Simulation summary

1. Au10Zn2Bi in P-1: rev-vdW-DF2 density of states within about 0.4 eV of the Fermi level 0.345 states/eV per atom
2. FeVP in Pnma: MS1 density of states within about 0.4 eV of the Fermi level 0.543 states/eV per atom
3. SnPb3S4 in R-3m, (10-10)-oriented surface, 6.0 Å film: PBEsol ionization potential 4.34 eV
4. Ni7SiAl8 in Cmmm, middle pair: TM density of states within about 0.4 eV of the Fermi level 0.334 states/eV per atom
5. InCu2SeS2 in Cc, (010)-oriented surface, 17.4 Å film: HSE06 (remark: doubtful: it includes the strain energy of another functional's geometry) surface energy 0.48 J/m²
6. perovskite NiLiH3, neutral nickel monovacancy, 40-atom cell, from the pure elements: PBEsol defect formation energy 0.88 eV
7. CsIBr2 in R-3m: r2SCAN+SOC hole mass (harmonic mean over directions) 1.815 m_e
8. MgZnO2 in P4/nmm, (100) surface, 9.0 Å film: HISS theoretical band gap 3.21 eV [observed: MgZnO2 (alloy, P63mc): band gap = 4.5 eV (film)]